Simulation summary

Compound; Space group; System; Method; Remark; Result; experimental value
IrCo3Si4; R3; +3% shear strain between [0001] and [1-100]; HSE06; doubtful: the step to a band edge, which was taken from another method's bands, may not hold here; calculated band-gap energy 0.17 eV; -
PbSi4C5; R3m; +1.2% biaxial strain in the (0001) plane; PBE; -; "unit-cell edge length a 3.252 angstrom; cell length c 39.90 angstrom; mass per unit volume 5.176 g/cm3; mean nearest-neighbor separation 1.919 angstrom; min. Si–1NN distance 1.846 angstrom; maximum distance from Si to its first-shell neighbors 1.974 angstrom"; -
BaPbZrNbO₆; F4̄3m, no. 216; -; PBEsol; -; "mass per unit volume 7.500 g/cm3; mean nearest-neighbor separation 2.197 angstrom; unit-cell edge length a 8.209 angstrom; average distance from the Pb site to its 12 nearest neighbors 2.903 angstrom"; -
ordered Hf₀.₅Ti₀.₅O₂; P4̄m2, no. 115; external pressure of 3 GPa; GLLB-SC; doubtful; mh* (harmonic average over directions) 1.889 m0; -
TiSiO₄; Cmmm, no. 65; (001) plane strained biaxially by -1%; PBEsol; -; average volume per atom 9.1 Å³/atom; -
SnGe5N8; R-3m; -; PBE; -; calculated band-gap energy 1.58 eV; -
InBN₂; P4̄m2, no. 115; +1.5% [110] uniaxial strain, lateral dimensions fixed; PBE; -; lowest optical phonon frequency at Γ (imaginary shown as negative) 238.1 cm-1; -
Ge₂BiSb₃Se₈; C222, no. 21; -; PBE; -; E_form -0.18 eV atom⁻¹; -
KCuCl₃; Pm3̄m, no. 221; using the KCdCl₃ cell parameters; LAK; -; "density of electronic states g(E) within roughly 0.2 eV on either side of the Fermi level 0.274 states/eV per atom; spin polarization ratio near the Fermi energy -71.56 %; maximum local spin moment 0.574 Bohr magnetons"; -
ZnSO4; F-43m; -; PBE; -; average volume per atom 20.4 Å³/atom; ZnSO4 (Pnma): volume = 11.48 Å³/atom (diffraction)
Zr2TiGeO8; Cm; -; PBE; -; calculated Eg^dir 3.012 eV; -
TaW7; C2/m; -; EAM (force field); -; average volume per atom 16.1 Å³/atom; -
Hf2CN; R-3m; +1% uniaxial strain along [0001]; CHGNet 0.3.0 (machine-learned potential); -; "strain-induced change in total energy 1.115 meV per atom; stress along the uniaxial loading direction (positive for tension) 2.523 GPa"; -
TiWAl; P6̄m2, no. 187; -; r2SCAN; -; average volume per atom 15.8 Å³/atom; -
fluorite HfO₂; -; -; PBEsol; -; calculated band-gap energy 3.68 eV; HfO2 (monoclinic, P21/c): band gap = 5.7 eV
ZrBrCl; P4/nmm, no. 129; using the TiBrCl cell parameters; PBE; without LO-TO splitting; maximum zone-center phonon frequency (no LO-TO splitting) 232 cm-1; -